Crystal & Space group & System & Method & Calculated VBM–CBM gap [eV] & experiment \\
\hline
CdBi2O6 & Pmn21, No. 31 & - & mBJ & 0.8 & - \\
HfGeTe4 & Cmc21 & - & GLLB-SC & 0.9 & band gap = 0.6 eV (UV-vis-NIR absorption) \\
calcium plumbate (010) surface & Pbam, No. 55 & 14.9-Å-thick slab & PBE & 1.5 & bulk Ca2PbO4 (orthorhombic, Pbam): band gap = 2.94 eV (powder) \\
zinc-blende beryllium sulfide & F-43m, No. 216 & - & HSE06@PBE & 4.1 & band gap = 5.5 eV \\